Calculated properties

* ScBi2SbTe6, Ga substitutional on Bi (Ga_Bi) (site 2 of 2) in a sheet, site fraction 1/4: DFT-PBEsol (remark: doubtful) EA 4.37 eV
* ordered K0.5Rb0.5Au(110) (Fm-3m, no. 225), d_slab = 8.7 Å: DFT-HSE06 EA 2.73 eV
* cubic BP(110), d_slab = 11.3 Å: DFT (LDA) EA 5.54 eV
* ordered Mg0.75Zn0.25S(110) (P4/mmm, no. 123), d_slab = 10.2 Å: DFT (LDA) EA 4.06 eV
* zinc-blende CdTe (F-43m), (110) surface, 4.7 Å film: LAK EA 3.35 eV; vs lab value: CdTe (F-43m): electron affinity = 4.28 eV
* GaAl4PAs4(11-20) (R3m, no. 160), d_slab = 6.0 Å: DFT-PBE EA 4.97 eV
* Cd2HgCl6, neutral Cd vacancy defect (Vac_Cd) in a sheet, simulation box of 27 atoms: DFT-PBE EA 7.65 eV
* InGaPSb(11-20) (P3m1, no. 156), d_slab = 6.3 Å: DFT-PBE EA 4.60 eV